Calculated properties

Formula, Symmetry, experiment, Theory, Result
hexagonal AlSc2, #194, "a = 4.888, c = 6.166 Å (Ni2In type, powder, X-ray diffraction)", AM05, unit-cell parameter a 4.857 Å; c 6.090 Å
MoPt2-type Pt2V, #71, "a = 2.73, b = 3.8, c = 8.323 Å (diffraction, on the paper's own axes)", revPBE+D3, unit-cell parameter a 2.697 Å; cell parameter along the b axis 3.764 Å; c 8.258 Å